Simulation summary

When Cu$_{4}$TiTe$_{4}$ (space group I$\bar{4}$2m, No. 121) (uniaxial strain ∥ [110]: +0.75%) is calculated with GLLB-SC, the calculated E$_{g}$^dir is 1.815 eV.
When BaHfS$_{3}$ (space group C2/m, No. 12) is calculated with rev-vdW-DF2, the CBM effective mass is 0.20 mₑ.
We ran DFT (PBEsol) on Rh$_{2}$Ga$_{2}$Ge (space group P$\bar{3}$m1, No. 164) (cell parameters taken from Co$_{2}$Ga$_{2}$Ge) and found that its softest optical mode frequency at q = 0 (negative if unstable) is 152.5 cm^-1.
We ran hybrid DFT (HSE06) on PdPtBr6 (space group R-3) (remark: doubtful: a missing or small moment may come from starting with too little spin, or none) and found that its heat of formation is -0.27 eV/atom.
When CsLiS (space group P$\bar{6}$m2, No. 187) is calculated with DFT (PBEsol), the polarization-averaged long-wavelength refractive index is 2.025 and the birefringence (n$_{e}$ − n$_{o}$) is 0.169.
We ran hybrid DFT (HSE06) on Ba$_{4}$Zr$_{3}$PbO$_{12}$ (space group Im$\bar{3}$m, No. 229) and found that its volume is 14.9 Å3/atom.
We ran DFT (PBEsol) on Sc$_{3}$InN$_{4}$ (space group Pmmm, No. 47) (-2.4% biaxial strain parallel to (010)) and found that its E(ε) − E(0) is 18.89 meV/atom and its mean biaxial stress (tension positive) is -11.54 GPa.
We ran DFT (r2SCAN) on Cs$_{3}$RbAu$_{2}$P$_{2}$ (space group Pm, No. 6) (+3% biaxial strain parallel to (001)) and found that its cell parameter a is 6.691 Å, its lattice constant b is 6.846 Å, its unit-cell parameter c is 6.532 Å, its crystal density is 5.564 g/cc, its avg. NN distance r$_{NN}$ is 3.004 Å and its min. P–1NN distance is 2.398 Å.
When Nb2Ni3RhAl6 (space group I4mm) (at 5 GPa) is calculated with hybrid DFT (HSE06), the volume is 13.2 Å3/atom.
We ran DFT (LDA) on Sr$_{2}$SI$_{2}$ (space group P$\bar{3}$m1, No. 164) and found that its m$_{h}$* (harmonic average over directions) is 0.602 mₑ, its modulus of rigidity (Hill average) is 11.27 GPa, its Young's modulus E in the Hill approximation is 28.95 GPa, its elastic modulus C$_{11}$ is 47.31 GPa and its elastic modulus C$_{12}$ is 14.90 GPa.
We ran HSE12 on Ru (space group Pm$\bar{3}$n, No. 223) and found that its volume is 13.6 Å3/atom. In the lab, Ru (P63/mmc) shows a volume of 13.57 Å³/atom (diffraction).
When Ag$_{3}$AuInSn (space group P3m1, No. 156) is calculated with N12, the volume is 19.2 Å3/atom.
We ran hybrid DFT (HSE06) on MgZn4STe4 (space group I-4) and found that its calculated E$_{g}$^dir is 2.385 eV.
We ran DD-r²SCANH on CTe$_{2}$ (space group Pa$\bar{3}$, No. 205) and found that its calculated electronic band gap is 2.74 eV.
When MgAl$_{2}$B$_{6}$ (space group P6/mmm, No. 191) is calculated with hybrid DFT (HSE06), the N(E) within ~0.2 eV of E$_{F}$ is 0.076 states/eV per atom.
We ran r²SCAN+SOC on YLu3Sb2Te2 (space group Cm) and found that its volume is 28.2 Å3/atom.
We ran OFR2 on MgGeO$_{3}$ ilmenite (+1.5% biaxial strain parallel to (10$\bar{1}$0)) and found that its volume is 9.9 Å3/atom. Experiment gives unstrained MgGeO3 (R-3) a volume of 9.67 Å³/atom (diffraction).
We ran PET-OMat-S (machine-learned potential) on Ta2WMoC2 (space group Pm) (remark: without LO-TO splitting) and found that its highest optical phonon frequency at Γ is 683 cm^-1.
When KLiBe2P2 (space group P-3m1) is calculated with PET-MAD-S 1.6 (machine-learned potential), the softest optical mode frequency at q = 0 (negative if unstable) is 112.7 cm^-1, the κ$_{l}$,avg (300 K) is 9.015 W m⁻¹ K⁻¹, the lattice contribution to the thermal conductivity normal to the c axis at 300 K is 12.17 W m⁻¹ K⁻¹, the lattice thermal conductivity κ$_{L}$ along c at 300 K is 2.713 W m⁻¹ K⁻¹ and the direction-averaged lattice contribution to the thermal conductivity at 300 K with every element isotopically pure is 9.163 W m⁻¹ K⁻¹.
When PdPt3As8 (space group R-3) is calculated with PET-OMAD-S (machine-learned potential), the shear sound speed (polycrystalline) is 2.681 km s⁻¹ and the Debye temperature derived from elastic moduli is 339.6 K.
When MgCdInBi (space group Pmmm, No. 47) (uniaxial strain ∥ [001]: -1.6%) is calculated with MACE-MPA-0 (machine-learned potential) (remark: doubtful: it relaxed to a cell whose proportions differ from the given one's by over 8%), the volume is 26.0 Å3/atom.
We ran DFT (PBEsol) on WPt (space group P$\bar{1}$, No. 2) and found that its EPC constant λ is 0.362 and its 300 K electron mean free path is 7.592 nm.
When antiperovskite Cr$_{3}$GaN is calculated with DFT (PBEsol), the N(E) within ~0.2 eV of E$_{F}$ is 1.002 states/eV per atom, the modulus of rigidity (Hill average) is 123.4 GPa, the Young's modulus E in the Hill approximation is 319.9 GPa, the elastic modulus C$_{11}$ is 514.4 GPa, the elastic modulus C$_{12}$ is 135.6 GPa and the elastic modulus C$_{44}$ is 91.97 GPa.
When K$_{5}$AuP$_{2}$ (space group R$\bar{3}$m, No. 166) is calculated with MACE-MPA-0+D3(BJ) (machine-learned potential), the modulus of rigidity (Hill average) is 9.69 GPa, the Young's modulus E in the Hill approximation is 25.73 GPa, the elastic modulus C$_{11}$ is 44.91 GPa, the elastic modulus C$_{12}$ is 21.35 GPa, the elastic modulus C$_{13}$ is 8.66 GPa and the elastic modulus C$_{33}$ is 57.67 GPa.